Simulation summary

Se7TaTeW3 (P3m1, No. 156) by SCAN -> calculated band-gap energy 0.00 eV
magnesium zinc oxide Mg3ZnO4 (Pmmm, No. 47) by DD-r2SCANH -> calculated band-gap energy 6.39 eV
tungsten titanium carbide WTi4C5 (P-6m2, No. 187) by LDA -> density of states within about 0.2 eV of the Fermi energy 0.449 states/eV per atom
TaW2 intermetallic (Cmcm, No. 63), cell parameters taken from TaNb2 by r²SCAN (remark: without LO-TO splitting) -> maximum zone-center phonon frequency (no LO-TO splitting) 177 cm-1
V2Pd8NiRu intermetallic (C2/m, No. 12), +2.4% axial strain along [010] at fixed cross-section by PBEsol -> density of states within about 0.4 eV of the Fermi energy 1.121 states/eV per atom, energy relative to the unstrained structure 8.084 meV/atom, σ_uniaxial (tensile > 0) 7.459 GPa
Fe5Ni intermetallic (P4/mmm, No. 123) by PBEsol (remark: not the ground state) -> magnetization M 2.03 Bohr magnetons per atom
orthorhombic zinc germanium nitride (Pna21, No. 33) by HSE06 -> calculated band-gap energy 3.29 eV [experiment: band gap = 3.2 eV (powder, diffuse reflectance at room temperature)]
nickel gallium oxide NiGaO3 (P63/mmc, No. 194), (11-20) plane strained biaxially by -1% by r²SCAN -> frequency of the lowest Γ-point optical mode (negative values denote imaginary frequencies) 61.60 cm-1
Ge2STe (Cm, No. 8), (100) plane strained biaxially by +0.5% by B3PW91 -> calculated direct band gap 1.308 eV
Al4CS4 (Cmc21, No. 36) by HSE06 -> mean atomic volume 19.8 Å^3/atom
HP1-silicon disulfide, uniaxial strain ε = +2.4% along [010] by PET-OMat-S+D3(BJ) (machine-learned potential) -> frequency of the lowest Γ-point optical mode (negative values denote imaginary frequencies) 83.60 cm-1
Zr2Pd3Si (R-3m) by N12 -> heat of formation -0.70 eV per atom